With GGA-PBEsol, we obtain for FeAs (space group P63/mmc) (started as wurtzite) (remark: not the ground state) a volume per atom of 16 Å³ per atom. Measurements on FeAs (Pnma) find a volume of 13.81 Å³/atom (diffraction).
With GGA-PBE, we obtain for ordered PbS0.5Se0.5 (space group P2_1/m) (+1.2% axial strain in the [001] direction) a volume per atom of 29 Å³ per atom.
Calculations on W2Mo2Te5SSe2 (space group Cm) (+2.4% isotropic strain within the (100) plane) with rVV10 yield a volume per atom of 25 Å³ per atom.
With rigid-ion Morse (force field), we obtain for Mg3ZnO4 (space group P4/mmm) (at 10 GPa) a volume per atom of 9 Å³ per atom.
With GGA-PBE, we obtain for In2GaSbAs2 (space group P3m1) a volume per atom of 30 Å³ per atom.
With SevenNet-0 (machine-learned potential), we obtain for W3Mo2Si10 (space group C2/m) a volume per atom of 14 Å³ per atom.
With GGA-PBE, we obtain for TiSi2O6 (space group C2) (-3% biaxial strain in the (001) plane) a volume per atom of 14 Å³ per atom.
With PET-OMat-S (machine-learned potential), we obtain for beta-Si3N4 (space group P63/m) a volume per atom of 11 Å³ per atom. Experimentally, it has a volume of 10.42 Å³/atom (diffraction).
With DFT-LDA, we obtain for Sn2Si2CGe3 (space group Cmm2) a volume per atom of 21 Å³ per atom.
With revPBE, we obtain for W2Ti2Si3Ge (space group Pmm2) a volume per atom of 15 Å³ per atom.
Calculations on In2GaAs3 (space group Imm2) with MACE-MPA-0 (machine-learned potential) yield a volume per atom of 28 Å³ per atom.
Calculations on C15 HfCo2 (+2% axial strain in the [001] direction) with GGA-PBE yield a volume per atom of 14 Å³ per atom. Experimentally, unstrained HfCo2 (Fd-3m) has a volume of 13.68 Å³/atom (diffraction).
Calculations on ordered Zr0.75Hf0.25O2 (space group P-4m2) (+1.5% isotropic strain within the (110) plane) with SevenNet-0 (machine-learned potential) yield a volume per atom of 12 Å³ per atom.
Calculations on w-BN (space group P6_3mc) (-1.6% axial strain in the [11-20] direction) with GGA-PBE yield a volume per atom of 6 Å³ per atom. As measured, unstrained BN (F-43m) has a volume of 5.91 Å³/atom (diffraction).
With GGA-PBEsol, we obtain for Sn2GeSi3P8 (space group Pm) a volume per atom of 24 Å³ per atom.
Calculations on HfNiPb5 (space group P4/mmm) with GGA-PBEsol yield a volume per atom of 25 Å³ per atom.
Calculations on Li2MgMnPd4 (space group R-3m) (-3.6% biaxial strain in the (0001) plane) with SCAN yield a volume per atom of 13 Å³ per atom.
Calculations on HgBr2 (space group P4_2/nmc) with rev-vdW-DF2 yield a volume per atom of 33 Å³ per atom. In experiments on HgBr2 (Cmc21), the volume is 32.73 Å³/atom (diffraction).
Calculations on ordered MgS0.5Se0.5 (space group P3m1) (under 2 GPa pressure) with BLYP yield a volume per atom of 25 Å³ per atom.
With CHGNet 0.3.0+D3(BJ) (machine-learned potential), we obtain for β-SiBr4 (under 1.5 GPa pressure) a volume per atom of 28 Å³ per atom. Experimentally, SiBr4 (P21/c) at ambient pressure has a volume of 33.91 Å³/atom (147 K, diffraction).
With RPBE, we obtain for TiNiAl2 (space group Fm-3m) (under 4.5 GPa pressure) (remark: doubtful) a volume per atom of 14 Å³ per atom.
With GGA-PBEsol, we obtain for marcasite-type RuSb2 a volume per atom of 21 Å³ per atom. In experiments on RuSb2 (Pnnm), the volume is 21.05 Å³/atom (diffraction).
Calculations on antiperovskite Cr3GaN with GGA-PBEsol yield a volume per atom of 11 Å³ per atom.
With r²SCAN, we obtain for HfTa2WC4 (space group R3m) (-3% isotropic strain within the (0001) plane) a volume per atom of 11 Å³ per atom.